With DFT-PBEsol, we obtain for a neutral vacant Al site (VAl) in tetragonal gamma-LiAlO$_2$ (cell size N$_{atoms}$ = 32) an average displacement of first-nearest-neighbor atoms away from the defect site of 0.174 Å and a maximum host-atom displacement Δr$_{max}$ of 0.314 Å.

Calculations on CdZnSe$_2$ in Pmc2$_1$ with HSE06@PBE yield a theoretical band gap E$_g$ of 1.79 eV. In the lab, CdZnSe2 (alloy, F-43m) shows a band gap of 2.1 eV (experimental value quoted from Adachi's 2009 compilation).

Calculations on a HfTiCu$_2$Ge$_2$(100) slab in I4mm (7.4 Å thick film) with DFT-PBEsol yield an average nearest-neighbor distance of 2.540 Å, a geometric slab thickness excluding atomic radii of 6.038 Å and a minimum distance between any two atoms of 2.486 Å.

Calculations on a Bi substitutional on S (BiS) (next to 4 Zn) in HgZn$_3$S$_4$ in P$\bar{4}$m2 (ε$_{biaxial}$ = +1.2%, strain plane (001) in the ordered-cell basis, doping level 1/16) with DFT-PBEsol (remark: doubtful) yield a total spin magnetic moment of the cell of 0.333 μ_B and a largest atomic spin magnetic moment of 0.056 μ_B.

With r2SCAN+D3(BJ), we obtain for a sheet of In2SeS in R3m (1 layer) a m$_e$* of 0.23 m₀.

Calculations on a FeSi$_2$(111) slab in Fm$\bar{3}$m (15.6 Å thick film) with DFT-PBE yield a surface energy per unit area of 1.35 J m-2.

With PET-OMat-S (machine-learned potential), we obtain for a neutral vacant S site (VS) in rock salt MgS (54-atom cell, Mg-rich growth conditions) a defect formation energy of 1.50 eV.

Calculations on a sheet of 1T-HfS$_2$ in P$\bar{3}$m1 (5L) with PBE+D3(BJ) yield a cleaving energy of 0.43 J m-2.

Calculations on IrS$_2$ in Pa$\bar{3}$ with DFT-PBE yield a density of states within about 0.4 eV of the Fermi energy of 0.666 states/eV per atom.

Calculations on TaVSi4 in F222 with DFT-PBE yield a density of states within about 0.4 eV of the Fermi energy of 0.402 states/eV per atom.

Calculations on C substituting for N in a sheet of Y2BNBr2 (1 in 4) with PW91 yield a density of states within about 0.4 eV of the Fermi energy of 0.270 states/eV per atom.

Calculations on Si substituting for As in Li2Mg3As2S in P4/mmm (1 in 8) with DFT-PBE yield a unit cell dimension a of 3.852 Å, a cell parameter along the c axis of 9.815 Å, a ⟨d⟩ from the doped site to its 9 NNs of 2.765 Å and a ΔV$_{atom}$/V$_{atom}$ of 0.162 %.